Crystal & Symmetry & System & Method & Remark & Result & lab value \\
\hline
IrCoPd2As2 & Pmn21 & - & PET-OMat-S (machine-learned potential) & - & bulk modulus B0 162 GPa & - \\
TaMoN & P4/nmm & - & optB88-vdW & - & electronic DOS in a window of about ±0.2 eV centered on the Fermi energy 0.276 states/eV per atom & - \\
cadmium metastannate & C2/m & (001)-oriented surface, 14.1 Å film & GGA-PBEsol & - & avg. NN distance rNN 2.061 angstrom; film thickness measured between the outermost atomic centers 12.91 angstrom; shortest interatomic distance d_min 2.002 angstrom & - \\
In2AlP2Sb & Imm2 & - & PBE0@PBE & - & calculated minimum vertical band gap 1.666 eV & - \\
Ge2SSe & P21/m & sheet, 2 layers & rev-vdW-DF2 & - & calculated bandgap energy 1.2 eV & bulk Ge2SSe (alloy, Pnma): band gap = 1.28 eV (optical absorption) \\
K2RbBi & Fm-3m & - & GGA-PBE & doubtful: the cell and its end members may not have kept one structure & Rb3Bi–K3Bi mixing energy (Fm-3m endmembers as reference) -16.72 meV/atom & - \\
BaSc4Si3 & P4/mmm & neutral Si interstitial, 32-atom cell, from the pure elements & PET-OMAD-S (machine-learned potential) & - & defect formation energy -1.1 eV & - \\
HfTe2 & P-3m1 & sheet, 2 layers & LDA (VWN) & - & electronic DOS in a window of about ±0.2 eV centered on the Fermi energy 0.283 states/eV per atom & - \\
Li5Sn2 & R-3m & - & PBE+SOC & - & calculated bandgap energy 0.0 eV & - \\
Si2GeN4 & P2_1/m & - & GGA-PBEsol & - & calculated minimum vertical band gap 3.775 eV & - \\
3R-molybdenum disulfide & R3m & 2D sheet, 1 layer & LDA (VWN) & - & calculated minimum vertical band gap 1.702 eV & - \\
HfVS4 & P2/m & 2D sheet, 1 layer & PBE+D3(BJ) & - & electronic DOS in a window of about ±0.2 eV centered on the Fermi energy 0.456 states/eV per atom; spin polarization near the Fermi level 91.29 %; largest local magnetic moment (spin contribution) 1.029 μB & - \\
ordered Ge0.25Si0.75 & Pmn2_1 & (100)-oriented surface, 7.8 Å film, hydrogen-capped & HSE06@PBE & - & calculated bandgap energy 2.4 eV & - \\
ZrMoCN & P3m1 & (11-20)-oriented surface, 4.5 Å film & LDA & - & surface energy per unit area 3.0 J m⁻² & - \\
rhombohedral bismuth & - & - & GGA-PBE & doubtful & electronic DOS in a window of about ±0.2 eV centered on the Fermi energy 0.053 states/eV per atom & - \\
ZrCo6Si4Ge2 & P3m1 & - & LDA & - & formation energy from the elements -0.6 eV/atom & - \\
Hf3WAl2C2 & P3m1 & neutral Hf monovacancy (site 2 of 3), 32-atom cell & r²SCAN & - & electronic DOS in a window of about ±0.4 eV centered on the Fermi energy 0.434 states/eV per atom & - \\
RuCoNiPt2Al5 & Amm2 & - & GGA-PBEsol & doubtful: it includes the strain energy of another functional's geometry & RuCoNi3Al5–RuCoPt3Al5 mixing energy (Amm2 endmembers as reference) -3.872 meV/atom & - \\
LaYNb2O8 & C2 & neutral O monovacancy (site 1 of 4), 24-atom cell & GGA-PBE & - & calculated maximum bandgap in the neighbourhood of the Fermi energy 2.562 eV; calculated HOMO-LUMO energy gap ΔEHL 0.870 eV & - \\
YSc4AlIn2N8 & Pm & - & GGA-PBEsol & - & reciprocal of the direction-averaged inverse hole effective mass 0.452 m0; YSc4In3N8–YSc4Al3N8 mixing energy (Pm endmembers as reference) 10.42 meV/atom & - \\
LiCl & P63mc & - & HSE06+D3(BJ) & - & calculated minimum vertical band gap 7.267 eV & LiCl (rock-salt, Fm-3m): band gap = 9.5 eV (approximate) \\
K4ZnAs2 & R-3m & (11-20)-oriented surface, 5.7 Å film & r²SCAN & doubtful: it includes the strain energy of another functional's geometry & surface energy per unit area 0.3 J m⁻² & - \\
B20 NiSi & P213 & - & GGA-PBEsol & - & formation energy from the elements -0.5 eV/atom & NiSi (Pnma): formation enthalpy = -86.1 kJ/mol (298 K) \\
B2AsSb & R3m & (11-20)-oriented surface, 7.2 Å film & GGA-PBE & - & avg. NN distance rNN 2.102 angstrom; film thickness measured between the outermost atomic centers 6.090 angstrom; shortest interatomic distance d_min 2.038 angstrom & - \\
GeSb2Se2Te2 & R3m & sheet, 1 layer & r2SCAN+rVV10 & doubtful & ionization energy 5.1 eV & - \\
ScBi2FeO6 & R3 & Bi-site Pb (site 1 of 2), 1 in 6 & GGA-PBE & - & substitution energy 0.7 eV & - \\
MgSnGe2O4 & Amm2 & - & r²SCAN & doubtful: it includes the strain energy of another functional's geometry & formation energy from the elements -1.5 eV/atom & - \\
Ti2ZrCN2 & P3m1 & (11-20)-oriented surface, 4.6 Å film & LDA & - & electronic DOS in a window of about ±0.2 eV centered on the Fermi energy 0.369 states/eV per atom & - \\
γ-titanium aluminide & P4/mmm & (110)-oriented surface, 8.0 Å film & GGA-PBE & - & avg. NN distance rNN 2.787 angstrom; film thickness measured between the outermost atomic centers 5.963 angstrom; shortest interatomic distance d_min 2.783 angstrom & - \\
Zr2GeSi3 & C2/m & (001) surface, 22.3 Å film & PET-OMat-S (machine-learned potential) & - & surface energy per unit area 1.4 J m⁻² & - \\
Rb3NaMg4F12 & Im-3m & neutral Cu interstitial, 40-atom cell, from the pure elements & GGA-PBE & - & defect formation energy 4.9 eV & - \\
TaNbO5 & P21/m & (010) surface, 3.9 Å film & HSE06@PBE & - & calculated minimum vertical band gap 4.771 eV & - \\